Calculated properties

* niobia(010) surface (Pmmn), film thickness 12.9 Å: RPBE conduction band minimum below the vacuum level 4.35 eV [experiment: Nb2O5 (phase not stated): electron affinity 4.33 eV]
* wurtzite ZnTe (P63mc): HSE06@PBE computed E_g^dir 1.938 eV [experiment: ZnTe (P63mc): band gap 2.3 eV (nanostructure, micro-photoluminescence of single nanowires at room temperature)]